Simulation summary

Compound  Symmetry  Case  Theory  Remark  Result  measured
W5Ta  Cmmm, orthorhombic  -  r2SCAN  -  volume 16 A^3/atom  -
β-TaON  P21/c  -  HSE06  -  static k value 24  -
Pt8In2P  P4/mmm  -  r2SCAN  -  calculated energy gap 0.0 eV  -
InLiGeO4  Pnma, orthorhombic  -  HSE06  -  calculated direct band gap 4.26 eV  -
Dy2C3N6  C2/m, monoclinic  -  rev-vdW-DF2  -  formation energy per atom -0.9 eV per atom  -
CdMgSi2P4  I-4, tetragonal  -  r2SCAN  -  calculated direct band gap 1.72 eV  -
In2Ag2SeS3  C2, monoclinic  temperature: 300  Boltzmann equation in the hybrid HSE06  -  HSE06-BTE ⟨κl⟩ at room temperature 1.52 W/(m·K); lattice contribution to the thermal conductivity at room temperature, minimized over direction (Boltzmann equation, HSE06 hybrid functional) 1.31 W/(m·K); highest-to-lowest directional ratio of lattice thermal conductivity κl at room temperature obtained by solving the BTE with HSE06 1.34; average fractional linewidth Γ/ω at room temperature from the HSE06 phonon BTE 3.57 %; wave-like tunneling fraction of κL at room temperature from the Boltzmann transport equation with HSE06 6.42 %  -
Sc4BiS2  Cmcm  -  the Boltzmann equation for a metal (on r²SCAN's electron-phonon coupling, with PBEsol's spin-orbit correction)  -  r2SCAN electron mean free path at room temperature, including any spin-orbit correction 4.9 nm; r2SCAN electron-phonon resistivity at room temperature, SOC-corrected where applicable 77.89 uOhm cm; electrical resistivity of a square nanowire 8 nm wide at room temperature (r2SCAN, with any SOC correction) 77.5 uOhm cm; electron Drude lifetime τD at room temperature from r2SCAN, with spin–orbit correction if any 14.7 fs; r2SCAN electrical resistivity anisotropy ratio (max/min, including any SOC correction) 1.86; phonon-limited resistivity at room temperature along the most conductive direction (r2SCAN, with any spin-orbit correction) 58.97 uOhm cm  -
Ca5Si7  Cmcm, orthorhombic  -  vdW-DF-cx  -  net magnetic moment μ 0.0 Bohr magnetons per atom  -
GaTaO4  Cmmm  no spin  r2SCAN  -  formation energy per atom -2.7 eV per atom  -
In2PbS4  Pnma, orthorhombic  -  r²SCAN's bands fitted to HSE06's (with spin-orbit coupling)  -  HSE06 band gap of the underlying bands, including spin–orbit coupling 2.01 eV  -
AlSiP3  Pnma, orthorhombic  -  r2SCAN  -  volume 18 A^3/atom  volume 17.61 Å³/atom (diffraction)
GaLaSe2  R-3m, rhombohedral  -  r2SCAN  -  volume 30 A^3/atom  -
GaCuBr4  P-42c, tetragonal  -  r²SCAN+rVV10  -  volume 28 A^3/atom  -
Ga4Ag4Sr3  Immm, orthorhombic  -  r2SCAN  -  volume 23 A^3/atom  -
YAlC  Cmcm  -  optB86b-vdW  -  formation energy per atom -0.5 eV per atom  -
ZrGeO4  I41/a  -  DD-r²SCANH with spin-orbit coupling  -  energy by which the lowest direct gap exceeds the band gap with the DD-r2SCANH functional 0.16 eV  -
MoVB2(113) surface  Amm2, orthorhombic  -  r2SCAN  -  γ_surf 3.5 J m-2  -
HgMg2Te3  Cc, monoclinic  -  r²SCAN with independent particles and G0W0's gap  -  variation of the optical absorption onset with polarisation 0.04 eV; ε∞ (IPA) 6.09; photovoltaic efficiency limit for an absorber thickness of 30 nm 4.3 %; optical absorption coefficient α at 589 nm 0.00 per μm  -
GeSe2  Fd-3m, cubic  -  Boltzmann equation in r²SCAN  -  relative coherence contribution to the lattice thermal conductivity at room temperature (r2SCAN) 11.38 %; mean relative phonon linewidth at room temperature (r2SCAN) 4.0 %  -
TiMg4N4  Cmcm, orthorhombic  -  r2SCAN  -  formation energy per atom -1.1 eV per atom  -
Fe6Ga2B  P-62m  -  r2SCAN  -  bulk modulus K 161 GPa  -
ZnAgCl3  C2/c, monoclinic  -  HSE06  -  calculated energy gap 3.8 eV  -
Mg(N3)2  Fddd  -  r²SCAN with independent particles and HSE06's gap  -  Abbe number Vd 24.2; variation of the optical absorption onset with polarisation 0.34 eV; ε∞ (IPA) 2.53; photovoltaic efficiency limit for an absorber thickness of 500 nm 0.0 %; optical absorption coefficient α at 589 nm 0.00 per μm  -
Ge3TeSe2  P-3m1  temperature: 300  r²SCAN+rVV10  without scattering by electrons; metallic, and in good metals electrons carry most of the heat; the lattice part leaves out scattering by electrons, so may be too high  lattice thermal conductivity along the most conductive direction at room temperature (BTE, r2SCAN) 5.95 W/(m·K); isotropic average of the lattice thermal conductivity tensor at room temperature without isotopic disorder (phonon Boltzmann equation, r2SCAN meta-GGA) 4.21 W/(m·K); lattice thermal conductivity along the a axis at room temperature from the Boltzmann transport equation with r2SCAN 5.95 W/(m·K); b-axis lattice thermal conductivity at room temperature from the Boltzmann transport equation with r2SCAN 5.95 W/(m·K); lattice thermal conductivity along the c axis at room temperature (BTE, r2SCAN) 0.44 W/(m·K)  -
TaTmCa2O6(101) surface  Imm2, orthorhombic  -  r2SCAN  perhaps lowered by a distortion  γ_surf 1.0 J m-2  -
Sc2SbTe  P63/mmc, hexagonal  -  Eliashberg theory (on r²SCAN's linear response, with PBEsol's spin-orbit correction)  -  r2SCAN electronic specific heat coefficient γ, including any spin-orbit correction 7.98 mJ/(mol K²); anisotropic Eliashberg Tc with the r2SCAN functional (incl. SOC correction, if any) 0.0 K; λep 0.27; superconducting critical temperature Tc (isotropic Migdal–Eliashberg, r2SCAN, with any spin–orbit coupling correction) 0.0 K; product λ⟨ω²⟩ of EPC constant and mean square phonon frequency in r2SCAN, with any SOC correction 115 meV²; ω_log (r2SCAN, with any SOC correction) 17.6 meV  -
Zn4TeSe3  R3m, rhombohedral  -  Boltzmann equation in r²SCAN+rVV10  -  relative coherence contribution to the lattice thermal conductivity at room temperature (dispersion-corrected r2SCAN) 1.60 %; max-to-min anisotropy ratio of the phonon thermal conductivity at room temperature from r²SCAN BTE calculations 1.28; smallest principal value of the lattice thermal conductivity tensor at room temperature from the Boltzmann transport equation with r²SCAN 10.22 W/(m·K); mean relative phonon linewidth at room temperature (dispersion-corrected r2SCAN) 1.0 %; average κL at room temperature (BTE, r2SCAN) 12.13 W/(m·K)  -
Ge2Te3  C2  -  HSE06+D3  -  formation energy per atom 0.0 eV per atom  -
HgCd4S5  R3m  -  perturbation theory (r²SCAN)  -  electronic dielectric constant supplied to AMSET 6.2  -
CuPtTb2  P21/m, monoclinic  -  r2SCAN  -  intraband plasma energy at the r2SCAN level 3.89 eV; r2SCAN square-wire resistivity ρ (w = 8 nm, T = 300 K) 32.0 uOhm cm; r2SCAN electron-phonon resistivity at 77 K in the Ziman approximation 5.42 uOhm cm; Drude momentum relaxation time at room temperature calculated with r²SCAN 12.3 fs; r2SCAN phonon-limited TCR at room temperature 0.345 % per K; ratio of the largest to the smallest principal resistivity 2.16  -
BeInAlTe4  I-4  -  r2SCAN  -  bulk modulus K 34 GPa  -